## AlInGa6P2As6 (Cm)
GFN1-xTB (tight binding) results
shear modulus (VRH average): 27.98 GPa
Young's modulus (Voigt–Reuss–Hill average): 73.01 GPa
maximum zone-centre phonon frequency ω$_{max}$ of the modelled cell: 366.6 cm-1

## rhombohedral ordered Cd$_{0.4}$Zn$_{0.6}$Se$_{0.4}$Te$_{0.6}$ (R3m)
MACE-MPA-0 (machine-learned potential) results
shear modulus (VRH average): 17.35 GPa
Young's modulus (Voigt–Reuss–Hill average): 45.84 GPa
second-order elastic constant C$_{11}$: 69.78 GPa
second-order elastic constant C$_{12}$: 30.80 GPa
second-order elastic constant C$_{13}$: 25.55 GPa
second-order elastic constant C$_{33}$: 81.27 GPa

## rock-salt NaF (Fm-3m)
vdW-DF-cx results
shear modulus (VRH average): 29.83 GPa
Young's modulus (Voigt–Reuss–Hill average): 72.09 GPa
second-order elastic constant C$_{11}$: 90.52 GPa
second-order elastic constant C$_{12}$: 16.49 GPa
second-order elastic constant C$_{44}$: 25.82 GPa
Poisson's ratio (Hill): 0.208
observed: shear modulus 30.7 GPa, Young's modulus 77 GPa (cubic, 293 K, polycrystal average from single-crystal data), C11 97 GPa (cubic, single crystal, 298 K), C12 24.59 GPa (300 K), C44 28.1 GPa (rocksalt), Poisson's ratio 0.236 (isotropic average of measured elastic constants)

## monoclinic NiPtPdCo (Pm)
EAM (force field) results
shear modulus (VRH average): 59.83 GPa
Young's modulus (Voigt–Reuss–Hill average): 163.8 GPa
maximum zone-centre phonon frequency ω$_{max}$ of the modelled cell: 259.0 cm-1
formation energy referenced to the Cmmm phases of CoPt$_{2}$Ni and CoPd$_{2}$Ni: 13.41 meV atom⁻¹
Poisson's ratio (Hill): 0.369
isotropic aggregate V$_{P}$: 4.615 km/s

## V2AlGaO6 (R3)
SevenNet-0 (machine-learned potential) results
shear modulus (VRH average): 46.07 GPa
Young's modulus (Voigt–Reuss–Hill average): 127.9 GPa
maximum zone-centre phonon frequency ω$_{max}$ of the modelled cell: 598.7 cm-1
formation energy referenced to the R-3 phases of VAlO$_{3}$ and VGaO$_{3}$: 0.821 meV atom⁻¹
Poisson's ratio (Hill): 0.389
isotropic aggregate V$_{P}$: 7.207 km/s

## ZrIn2N3 (Immm)
MACE-MPA-0 (machine-learned potential) results
shear modulus (VRH average): 42.81 GPa
Young's modulus (Voigt–Reuss–Hill average): 116.5 GPa
maximum zone-centre phonon frequency ω$_{max}$ of the modelled cell: 366.2 cm-1
Poisson's ratio (Hill): 0.361
isotropic aggregate V$_{P}$: 5.087 km/s
transverse sound velocity v$_{t}$ of the polycrystalline aggregate: 2.374 km/s

## rhombohedral BiSnSbTe$_{4}$ (R3m)
LDA results
shear modulus (VRH average): 27.42 GPa
Young's modulus (Voigt–Reuss–Hill average): 67.73 GPa
second-order elastic constant C$_{11}$: 85.77 GPa
second-order elastic constant C$_{12}$: 20.72 GPa
second-order elastic constant C$_{13}$: 29.84 GPa
second-order elastic constant C$_{33}$: 55.73 GPa

## monoclinic Ag$_{4}$NaKS$_{3}$ (Cm)
PET-OMAD-S (machine-learned potential) results
shear modulus (VRH average): 12.42 GPa
Young's modulus (Voigt–Reuss–Hill average): 33.49 GPa
maximum zone-centre phonon frequency ω$_{max}$ of the modelled cell: 287.4 cm-1
formation energy referenced to the C2/m phases of K$_{2}$Ag$_{4}$S$_{3}$ and Na$_{2}$Ag$_{4}$S$_{3}$: 8.489 meV atom⁻¹
Poisson's ratio (Hill): 0.348
isotropic aggregate V$_{P}$: 3.205 km/s